DFT-r2SCAN predicts that WSnO₅ (I4mm) (remark: doubtful: it includes the strain energy of another functional's geometry) has an E_f of -1.8 eV/atom. DFT-PBEsol predicts that Ba2Si3Ge (Imm2) has a near-Fermi-level density of states (DOS, window half-width ≈ 0.2 eV) of 0.316 states/eV per atom. SCAN gives orthorhombic nickel monogermanide (Pnma) (+2.25% shear strain between [001] and [010]) (remark: doubtful: the k-mesh, or the interpolation on it, may be too coarse) a near-Fermi-level density of states (DOS, window half-width ≈ 0.2 eV) of 0.291 states/eV per atom. revTPSS predicts that Ag4PdNiSn2 (Pm) (+2% biaxial strain in the (001) plane, other dimensions held) has a near-Fermi-level density of states (DOS, window half-width ≈ 0.2 eV) of 0.420 states/eV per atom. DFT-PBE predicts that CdMn2ZnTe4 (Cm) (-1% biaxial strain in the (001) plane) has a magnetic moment of 1.2 μB/atom. PET-OMat-S (machine-learned potential) predicts that Zr₂HF (P-4m2) (at 6 GPa) has a volume per atom of 14 Å^3/atom. DFT-PBEsol gives ordered Zr₀.₅Ti₀.₅Si₂ (F222) a near-Fermi-level density of states (DOS, window half-width ≈ 0.2 eV) of 0.358 states/eV per atom. DFT-HSE06 predicts that AlGaIn₂As₄ (Pm) (-1.5% biaxial strain in the (100) plane) has a calculated Eg^dir of 0.713 eV. DFT (LDA) gives yttrium orthochromite (YCrO₃) (R-3c) a largest local spin magnetic moment μ_spin of 2.463 Bohr magnetons. Experiment gives YCrO3 (orthorhombic perovskite, Pnma) an ordered moment of 2.45 μB (for Cr, 12 K, neutron powder diffraction). optB88-vdW gives ditungsten pentoxide (W₂O₅) (Cmmm) (+0.5% biaxial strain in the (001) plane) a near-Fermi-level density of states (DOS, window half-width ≈ 0.2 eV) of 0.262 states/eV per atom, a strain-induced change in total energy of 1.144 meV per atom and a mean in-plane stress σ∥ (positive = tensile) of 2.615 GPa. vdW-DF-cx gives NbN (Fm-3m) a mean magnitude of the group velocity on the Fermi surface of 8.737 10⁵ m/s, an arithmetic mean of the Voigt and Reuss shear moduli of 132.6 GPa, a polycrystalline Young's modulus (Hill) of 349.9 GPa, an elastic stiffness coefficient c11 of 693.7 GPa, an elastic stiffness coefficient c12 of 136.8 GPa and an elastic stiffness coefficient c44 of 76.63 GPa. Experiment gives it a shear modulus of 165 GPa (Voigt average of elastic constants measured by neutron scattering), a Young's modulus of 360 GPa (cubic, 298 K), a C11 of 608 GPa (295 K, neutron scattering), a C12 of 134 GPa (295 K, neutron scattering) and a C44 of 117 GPa (295 K, neutron scattering). DFT (LDA) predicts that a two-dimensional structure of NiRuCl₆ (-1% biaxial strain in its plane) has a conduction band minimum below the vacuum level of 5.8 eV. SCAN predicts that chalcopyrite TlCuSe₂ (-2.25% biaxial strain in the (110) plane) has a strain-induced change in total energy of 8.009 meV per atom and a mean in-plane stress σ∥ (positive = tensile) of -2.157 GPa. DFT (LDA) predicts that hexagonal cadmium(II) telluride has a lowest Γ-point phonon frequency excluding acoustic modes (imaginary reported as negative) of 27.98 cm-1. DFT-PBEsol predicts that Ga₂InN₃ (Cm) (Cm order with 50% unlike pairs) has a volume per atom of 13 Å^3/atom. DFT-PBEsol gives Ta2Cu (P4/mmm) a lowest Γ-point phonon frequency excluding acoustic modes (imaginary reported as negative) of 52.02 cm-1.